B1 ScN was studied in DFT-LDA, where its D(E) averaged from about 0.2 eV below to about 0.2 eV above E_F equals 0.034 states/eV per atom.

Within revPBE, hexagonal MoP is found to have a D(E) averaged from about 0.2 eV below to about 0.2 eV above E_F of 0.383 states/eV per atom and an average electron speed at the Fermi level of 6.285 10⁵ m/s.

Within DFT (PBEsol), VCd3 (I4/mmm) (in the VAl3 lattice) is found to have a D(E) averaged from about 0.2 eV below to about 0.2 eV above E_F of 0.833 states/eV per atom, an average electron speed at the Fermi level of 2.896 10⁵ m/s, a spin polarisation of the electronic states near the Fermi level of 2.47 % and a max. atomic spin moment m_s of 1.840 Bohr magnetons.

Within DFT-LDA, TiAl (Pnma) is found to have a D(E) averaged from about 0.2 eV below to about 0.2 eV above E_F of 0.642 states/eV per atom.

Within optB86b-vdW, HfNbC2 (P4/mmm) is found to have a D(E) averaged from about 0.2 eV below to about 0.2 eV above E_F of 0.307 states/eV per atom and an average electron speed at the Fermi level of 6.897 10⁵ m/s.

Ta2VN3 (P-62m) was studied in LDA (VWN), where its D(E) averaged from about 0.2 eV below to about 0.2 eV above E_F equals 0.208 states/eV per atom.

Within DFT (PBEsol), TiAl3 (Cmmm) is found to have a D(E) averaged from about 0.2 eV below to about 0.2 eV above E_F of 0.548 states/eV per atom, an average electron speed at the Fermi level of 4.463 10⁵ m/s, an intraband plasma frequency ω_p (isotropic average) of 5.318 eV and a direction-averaged resistivity scaling figure of merit (ρ_0λ) of 11.27 10⁻¹⁶ Ω m².

Within DFT (PBEsol), hcp Y (P6_3/mmc) is found to have a D(E) averaged from about 0.2 eV below to about 0.2 eV above E_F of 1.948 states/eV per atom, an average electron speed at the Fermi level of 2.588 10⁵ m/s, a G_VRH of 26.68 GPa, a Hill Young's modulus E_H of 66.18 GPa, a stiffness matrix element C11 of 77.17 GPa and a stiffness matrix element C12 of 23.93 GPa. When it is measured, the shear modulus is 25.5 GPa (α), the Young's modulus is 66.29 GPa, the C11 is 77.9 GPa (295 K, measured values compiled by Hearmon) and the C12 is 29.1 GPa (hexagonal, single crystal, 200 K).